Computed values

1. orthorhombic Na3PSe2S2 (space group Fmm2): r²SCAN+rVV10 hydrostatic piezoelectric coefficient 8.8 pC/N, least principal strain coefficient in a field along the polar axis -16.9 pC/N, largest piezoelectric shear coefficient 61.2 pC/N, largest coupling of a shear thickness vibration 29.8 %
2. rhombohedral CsPbF3: at 0 K, r²SCAN largest clamped Pockels coefficient r 9.39 pm/V, clamped n³r in the best direction 43.5 pm/V, largest clamped n³r over the permittivity along the field 3.25 pm/V
3. tetragonal AuBr3 (space group I4/mcm): r²SCAN+rVV10 density 5.83 g/cm³, cohesive energy 2.20 eV/atom
4. RbIrTe2 (space group R-3m): r²SCAN+rVV10 energy of formation -0.6 eV per atom
5. tetragonal LuIrH (space group P4/mmm): r²SCAN+rVV10 net moment 0.0 μB per atom
6. tetragonal RbF3 (space group I41/amd): r²SCAN+rVV10 energy of formation -1.5 eV per atom
7. BaTlP (space group P63/mmc): r²SCAN with spin-orbit coupling inversion energy by r2SCAN (negative if inverted) -1.07 eV
8. orthorhombic SnS2 (space group Pmmn): HSE06+D3 computed least direct gap 1.15 eV, computed band gap with spin-orbit coupling 0.91 eV, density 4.60 g/cm³, energy above competing phases 79 meV/atom [lab value: SnS2 (P-3m1): smallest direct gap = 2.88 eV (optical measurement), density = 4.5 g/cm³ (288 to 298 K); SnS2 (hexagonal, P-3m1): band gap = 2.22 eV (300 K)]
9. orthorhombic K2CuGaP2 (space group Pmmn): r²SCAN+rVV10 net moment 0.0 μB per atom
10. cubic LiRu (space group Pm-3m): r2SCAN meta-GGA net moment 0.8 μB per atom
11. post-perovskite NaZnF3: HSE06 hybrid DFT computed least direct gap 6.98 eV
12. tetragonal HgF (space group I4/mmm): rev-vdW-DF2 net moment 0.0 μB per atom
13. hexagonal Cs3AuO (space group P63/mmc): r²SCAN+rVV10 largest Brillouin figure n⁷p²/ρv 842 10⁻⁹ m² s/kg, change of the mean refractive index with pressure 62.42 10⁻³ per GPa, largest acousto-optic figure of merit for longitudinal sound 115.62 10⁻¹⁵ s³/kg
14. CsV3O6(SeO3)(TeO3) (space group P63): GGA-PBEsol largest longitudinal piezoelectric stress coefficient 0.64 C/m², largest longitudinal piezoelectric strain coefficient 8.4 pC/N, largest longitudinal piezoelectric voltage coefficient 72.8 mV m/N, largest piezoelectric shear coefficient 11.9 pC/N, hydrostatic piezoelectric coefficient 15.1 pC/N, largest coupling of a longitudinal thickness vibration 6.0 %
15. orthorhombic Li5ReN4 (space group Pmmn): r2SCAN meta-GGA (remark: without LO-TO splitting) top optical phonon 963 cm⁻¹
16. hexagonal LiPtSb (space group P63mc): r2SCAN meta-GGA mean absorption of a small sphere in water from 700 to 1350 nm 5.0 μm² per μm³, mean absorption of a small sphere in water from 400 to 700 nm 30.3 μm² per μm³
17. Tm3ScTe6 (space group C2/m): r2SCAN meta-GGA (remark: without LO-TO splitting) top optical phonon 186 cm⁻¹
18. hexagonal Nb3Re3Si2B (space group P-62m): r2SCAN meta-GGA density 11.93 g/cm³, energy above competing phases -43 meV/atom, cohesive energy 7.01 eV/atom, states at Fermi level 0.41 per eV per atom
19. PbHfO3 (space group R3m): r2SCAN meta-GGA electronic permittivity 5.37, lowest optical vibration at Γ 71 cm⁻¹, highest vibration at Γ, with the longitudinal shift 677 cm⁻¹, mean frequency of the polar vibrations 90 cm⁻¹
20. rhombohedral CaTiO3 (space group R-3): HSE06 hybrid DFT computed band gap 5.4 eV [lab value: CaTiO3 (Pnma): band gap = 3.5 eV (approximate value)]
21. rhombohedral NaAsF6 (space group R3): r2SCAN meta-GGA energy of formation -2.5 eV per atom
22. tetragonal FeGe2 (space group I4/mcm): r2SCAN meta-GGA energy of formation 0.1 eV per atom
23. rhombohedral Ru2Ir7C (space group R3m): r2SCAN meta-GGA energy of formation 0.1 eV per atom
24. Cs2Si2Se5 (space group C2/c): r²SCAN+rVV10 energy of formation -1.0 eV per atom